{"formula": "B1 Nb2", "sg": "#164", "case": "on the lattice of Nb2C", "xc": "SevenNet-0 (machine-learned potential)", "single-crystal elastic constant C11 [GPa]": 273.8, "single-crystal elastic constant C12 [GPa]": 185.6, "single-crystal elastic constant C13 [GPa]": 170.1, "single-crystal elastic constant C33 [GPa]": 262.9, "single-crystal elastic constant C44 [GPa]": -9.90}
{"formula": "Ga2 La1", "sg": "#191", "case": "on the lattice of YGa2", "xc": "DFT (PBE)", "density of electronic states g(E) within roughly 0.2 eV on either side of the Fermi level [states/eV per atom]": 0.625, "average vF [10⁵ m/s]": 4.196}
{"formula": "nickeline (NiAs)", "case": "at 4 GPa", "xc": "PET-OMAD-S (machine-learned potential)", "polycrystalline shear modulus in the Voigt-Reuss-Hill approximation [GPa]": 45.70, "Hill-averaged Young's modulus [GPa]": 125.1, "single-crystal elastic constant C11 [GPa]": 207.3, "single-crystal elastic constant C12 [GPa]": 144.6, "single-crystal elastic constant C13 [GPa]": 123.8, "single-crystal elastic constant C33 [GPa]": 234.9}
{"formula": "perovskite KZnF₃", "sg": "#221", "xc": "DFT (PBEsol)", "VRH Poisson's ratio": 0.303, "isotropic aggregate VP [km/s]": 5.683, "transverse acoustic velocity vT in polycrystalline form [km/s]": 3.022, "Debye temperature ΘD from the average sound velocity [K]": 423.6, "observed": "Poisson's ratio = 0.289 (perovskite, 295 K, Hill average of measured single-crystal constants, ultrasonic pulse), longitudinal speed of sound = 5.733 km/s (cubic perovskite, 295 K, isotropic Hill average of measured single-crystal elastic constants, ultrasonic pulse), transverse speed of sound = 3.121 km/s (perovskite, 295 K, Hill average of measured single-crystal constants, ultrasonic pulse), Debye temperature = 438 K (295 K, from elastic constants, VRH average of room-temperature elastic constants of Rousseau et al.)"}
{"formula": "sphalerite (ZnS)", "case": "+2.25% shear strain between [001] and [110]", "xc": "HSE06@PBE", "calculated band gap [eV]": 3.35, "observed": "unstrained ZnS (sphalerite, F-43m): band gap = 3.6 eV"}
{"formula": "BaS3", "sg": "P-421m", "case": "-3% biaxial strain in the (110) plane, other dimensions held", "xc": "DFT (PBEsol)", "E_strained − E_unstrained [meV/atom]": 15.54, "mean biaxial stress (tension positive) [GPa]": -3.689}
{"formula": "SrPd5", "sg": "P6/mmm", "xc": "DFT (PBEsol)", "c-axis resistivity–mean free path product [10⁻¹⁶ Ω m²]": 6.981}
{"formula": "3R-AgInO₂", "case": "at 8 GPa", "xc": "DFT (PBEsol)", "bulk modulus [GPa]": 160}
{"formula": "beta-cristobalite SiO₂", "sg": "#122", "case": "at 4 GPa", "xc": "DFT (r2SCAN)", "electron band mass [mₑ]": 0.51, "observed": "SiO2 (amorphous): electron mass = 0.5 m_e (film, tunnelling effective mass, thermally grown thin oxide, Fowler-Nordheim tunnelling)"}
{"formula": "Mg1 Ru2", "sg": "#227", "xc": "MACE-MPA-0 (machine-learned potential)", "volume [Å³ per atom]": 16.0}
{"formula": "Cu1 Ru1 Ta2", "sg": "#99", "xc": "PET-OMAD-S (machine-learned potential)", "formation energy from the elements [eV/atom]": -0.11}
{"formula": "C2 Hf1 Nb1", "sg": "#164", "xc": "DFT (PBE)", "ρλ perpendicular to the c-axis [10⁻¹⁶ Ω m²]": 11.51, "c-axis resistivity–mean free path product [10⁻¹⁶ Ω m²]": 19.48}